Within PBE, a (001)-oriented rutile IrO2 surface (4.8-Å-thick slab) is found to have a surface energy of 2.52 J/m².
A sheet of MoSSe (P-3m1) (1-layer) was studied in PBE+D3(BJ), where its cleavage energy equals 0.54 J/m².
Within PET-OMAD-S (machine-learned potential), W2VTiN2 (Imm2) is found to have a lowest optical phonon at the zone centre (negative if imaginary) of 128.2 cm⁻¹.
Within RPBE, F on the O site (F_O) (next to 2 Nb and 1 W) in VWNb2O8 (P2/m) (1 out of 16) (remark: doubtful: it includes the strain energy of another functional's geometry) is found to have a substitution energy of 0.32 eV.
In2SbBi (P4mm) was studied in rVV10 (remark: doubtful), where its density of states within about 0.4 eV of the Fermi level equals 0.291 states/eV per atom.
Within r2SCAN, a (001)-oriented orthorhombic NaBF4 surface (10.4-Å-thick slab) is found to have an electron affinity of 0.89 eV.
Within PBEsol, a (0001)-oriented SnMo3 surface (P63/mmc) (7.0-Å-thick slab) is found to have a calculated band gap of 0.00 eV.
vacancy-ordered double perovskite Rb2PtCl6 (Fm-3m) was studied in PBE, where its volume equals 29.3 Å³ per atom. When it is measured, the volume is 26.81 Å³/atom (diffraction).
Within PBE+D3(BJ), Au2Hg6SO3 (Pmm2) is found to have a mean distance from S to its 2 nearest neighbours of 2.374 Å.
Within r2SCAN, ordered InTe0.25Se0.5S0.25 (Cm) is found to have a calculated smallest direct gap of 0.843 eV.
Within HSEsol, Ni on the Ti site (NiTi) (site 1 of 2) in Ti3Sr2BaO9 (P-3m1) (x_Ni = 16.7%) is found to have a calculated gap between filled and empty levels of 2.021 eV.
Within PBEsol, a (101)-oriented NiCoSi4 surface (P4/mmm) (12.3-Å-thick slab) is found to have a work function of 4.96 eV.
Within PBE, a (100)-oriented BiNa2SbO4 surface (C2) (14.7-Å-thick slab) is found to have an electron affinity of 4.02 eV.
A sheet of 10H-PbI2 (P3m1) (2 layers) was studied in MACE-MPA-0+D3(BJ) (machine-learned potential), where its cleavage energy equals 0.19 J/m².
Rh5Ru (C2/m) was studied in PBEsol, where its density of states within about 0.2 eV of the Fermi level equals 1.117 states/eV per atom.
A (001) slab of clausthalite (PbSe) (12.5-Å-thick slab) was studied in LDA, where its electron affinity equals 3.85 eV. Experiment gives PbSe (Fm-3m) an electron affinity of 4.2 eV.
Sb2S3 (C2/m) was studied in PBE+D3(BJ), where its volume equals 23.8 Å³ per atom. Experiment gives Sb2S3 (Pnma) a volume of 24.25 Å³/atom (diffraction).
A neutral W-on-Mo antisite defect (WMo) in ordered W0.5Mo0.5Si2 (Cmme) (36-atom supercell, referenced to the pure elements) was studied in PBEsol, where its formation energy equals 0.47 eV.
Nb on the Ti site (NbTi) in Au2Ti (I4/mmm) (1 out of 9) was studied in r2SCAN (remark: doubtful: it includes the strain energy of another functional's geometry), where its substitution energy equals 1.21 eV.
Within PET-MAD-S 1.6 (machine-learned potential), ordered Cd0.75Hg0.25Se0.125S0.125Te0.75 (R3m) is found to have a volume of 33.2 Å³ per atom.
SbI3Cl3F5 (P1) was studied in PBE+D3(BJ), where its formation energy equals -1.26 eV per atom.
Within PET-MAD-S 1.6 (machine-learned potential), Ta on the Hf site (TaHf) in ordered Hf0.5Zr0.5 (P-6m2) (1 out of 18) is found to have a substitution energy of 0.56 eV.
Within PBE, the (010) surface of HfTiO4 (P21/m) (5.8 Å film) is found to have an ionization potential of 7.55 eV.
Within PBEsol, a neutral interstitial Li atom (Li_i) in CuAu-I ordered In0.5Ga0.5As (P-4m2) (32-atom supercell, referenced to the pure elements) (remark: doubtful: it includes the strain energy of another functional's geometry) is found to have a formation energy of -0.25 eV.
Within r2SCAN+D4, CdCl2 (R-3m) is found to have a formation energy of -1.42 eV per atom. Experimentally, it has a formation enthalpy of -391.5 kJ/mol, or -1.353 eV/atom (298 K).
ordered Mo0.5W0.5IrO4 (P-1) was studied in LDA, where its net magnetic moment equals 0.09 μB per atom.
Within RPBE, a (100) film of NiCo2Ir (thickness ≈ 10 Å, indexed as {100} in the underlying tetragonal cell) is found to have a work function of 4.20 eV.
A (100) film of InNiPdSb (film thickness ~7 Å, plane indexed on the ordered lattice) was studied in r2SCAN, where its density of states within about 0.2 eV of the Fermi level equals 0.416 states/eV per atom.
Within PBEsol, AlGa3N3P (P3m1) is found to have a density of states within about 0.4 eV of the Fermi level of 0.059 states/eV per atom.
Within PBE+D3, a (010)-oriented ordered Sn0.5Ge0.5O2 surface (Cmmm) (10.0-Å-thick slab) is found to have an ionization potential of 7.16 eV.
Within r2SCAN, Cr substituting for V in TiVSi4 (P21/m) (1 in 4) (remark: doubtful: it includes the strain energy of another functional's geometry) is found to have a substitution energy of 0.89 eV.
AuCsO (I4/mmm) was studied in r2SCAN+rVV10, where its shear modulus (Hill average) equals 11.19 GPa, its Young's modulus (Hill average) equals 29.82 GPa, its elastic constant C11 equals 50.81 GPa, its elastic constant C12 equals 21.30 GPa, its elastic constant C13 equals 15.67 GPa and its elastic constant C33 equals 59.61 GPa.